DFT results

TaGaLiP3 (Ama2) by DFT (r2SCAN) → V/N 16 A^3/atom
NbTaCN (Cm) by DFT-LDA (remark: doubtful: it includes the strain energy of another functional's geometry) → formation energy from the elements -1.2 eV/atom
PbWS2Se2 (Cm) by rVV10 → formation energy from the elements -0.3 eV/atom
CdPbSSe (R3m) by HSE06@PBE → calculated band gap 1.4 eV
GaInBAs3 (P3m1) by DFT (PBE) → bulk modulus B0 65 GPa
rock salt vanadium(IV) carbide (Fm-3m), +1.6% isotropic strain within the (001) plane by PET-MAD-S 1.6 (machine-learned potential) → ΔE vs. the undeformed cell 8.193 meV per atom, average of the two in-plane principal stresses (tension taken as positive) 8.886 GPa
Mo4SSe7 (P3m1), +1% isotropic strain within the (0001) plane by DFT (PBE) (remark: doubtful) → average electron effective mass 0.71 m0
ZnCd3Se4 (Pm), ε = +2.4% along [100], all other strain components zero by DFT-LDA → average electron effective mass 0.05 m0
In4HfZrSi2O14 (Cm) by DFT (PBE) (remark: doubtful) → mh* (harmonic average over directions) 3.295 m0
Hf4WC5 (R-3m), -0.5% biaxial strain in the (0001) plane by MACE-MPA-0 (machine-learned potential) → V/N 12 A^3/atom
ZrS2 (zirconium disulphide), two-dimensional crystal, cell parameters taken from SnS2 by HSE06@PBE → electron affinity 4.8 eV
BiMnK (P4/nmm) by LAK → highest spin moment of any atom 4.341 Bohr magnetons; vs expt.: ordered moment 4.5 μB (powder, for Mn, 8.5 K, neutron diffraction)
Ti2Ni (Fd-3m) by PET-MAD-S 1.6 (machine-learned potential) → V/N 15 A^3/atom; vs expt.: volume 14.94 Å³/atom (diffraction)
CrNbWN3 (R32) by HSE03 → calculated band gap 0.0 eV
NbTa2N3 (P-6) by DFT (PBE) → V/N 12 A^3/atom
hcp Cu (P63/mmc) by EAM (force field) → bulk modulus B0 143 GPa; vs expt.: Cu (Fm-3m): bulk modulus 140 GPa (cold-drawn)